DFT results

Compound, Space group, Case, Functional, Remark, Result, experiment
Zr3Mo3GaSn, R3, at 12 GPa, PBEsol, -, cell parameter a 7.265 Å; length of lattice vector c 8.797 Å; calculated density 9.292 g/cm3; mean nearest-neighbour distance 2.583 Å; distance from tin to the closest atom in its first coordination shell 2.828 Å; longest Sn–X distance (X = first-shell neighbor) 2.929 Å, -
Ta2O5, Cmmm, -, LDA, -, harmonic mean of the directional hole effective masses 2.086 m_0, -
ordered WS1.75Te0.25, "Cm, no. 8", -0.8% [100] uniaxial strain, PBE+D3(BJ), -, harmonic mean of the directional hole effective masses 0.774 m_0; E_strain 0.851 meV atom⁻¹; uniaxial normal stress (compression negative) -1.764 GPa, -
ordered SnS0.25Se0.25Te0.5, "Pm, no. 6", "(001) biaxial strain, ε = +1.6%", MACE-MPA-0 (machine-learned potential), doubtful: it relaxed to a cell whose proportions differ from the given one's by over 8%, E_strain 1.333 meV atom⁻¹; mean in-plane stress σ∥ (positive = tensile) 0.424 GPa, -
SnMoS4, "P2/m, no. 10", -, LDA, -, average DOS within approximately ±0.2 eV of the Fermi level 0.401 states/eV per atom, -
Zn4Se3Te, P3m1, -, r2SCAN, -, cell volume per atom 24 Å^3/atom, -
SnS2, -, 2D form, HSEsol, -, calculated minimum direct band gap 2.591 eV, -
Ta2NbW2C5, "C2/m, no. 12", -1.5% [001] uniaxial strain, r2SCAN, -, average DOS within approximately ±0.2 eV of the Fermi level 0.380 states/eV per atom; E_strain 3.348 meV atom⁻¹; uniaxial normal stress (compression negative) -6.546 GPa, -
InGaO3, "R32, no. 155", -, PBE, -, cell volume per atom 12 Å^3/atom, InGaO3 (P63/mmc): volume 11.42 Å³/atom (diffraction)
LiICl2, "R-3m, no. 166", -, PBE+SOC, -, calculated minimum direct band gap 1.855 eV, -
Sc4YInN6, C2/m, -, PBE, -, calculated bandgap 0.8 eV, -
MgSnSb2, "Ima2, no. 46", -, PBEsol, -, formation energy per atom -0.1 eV/atom, -
W2MoReS8, "Pm, no. 6", -, PBE+D3(BJ), -, average DOS within approximately ±0.4 eV of the Fermi level 0.319 states/eV per atom, -
HgF2, "P42/mnm, no. 136", -, LDA, doubtful: it relaxed to a cell whose proportions differ from the given one's by over 8%, formation energy per atom -1.6 eV/atom, "HgF2 (fluorite (C1), Fm-3m): formation enthalpy -422.6 kJ/mol (298.15 K)"
ordered MoS0.5Se1.5, -, "2D form, -1% in-plane uniaxial strain perpendicular to the shortest lattice vector", HSEsol, -, calculated minimum direct band gap 2.171 eV, -
Sr2SbNbO6, "Pmm2, no. 25", -, TPSS, -, cell volume per atom 16 Å^3/atom, -